When PbTiO3 (cubic, Pm-3m) at ambient pressure is measured, a = 3.97 Å. When PbTiO3 (tetragonal, P4mm) at ambient pressure is measured, the density is 7.94 g/cm³ (calculated from crystal structure). PBEsol predicts that PbTiO₃ [Pm3̄m, cubic] (at 8 GPa) has a lattice constant a of 3.869 Å, a density of 8.687 g/cm³, a mean distance to the nearest neighbour of 2.095 Å and a mean distance from the Pb site to its 12 nearest neighbours of 2.736 Å.

When unstrained MnPS3 (monoclinic layered, antiferromagnetic, C2/m) is measured, the ordered moment is 4.43 μB (for Mn, neutron powder diffraction). LDA predicts that MnPS3 [C2/m] (-1.5% uniaxial strain along [010]) has a largest spin moment on one atom of 4.511 μB.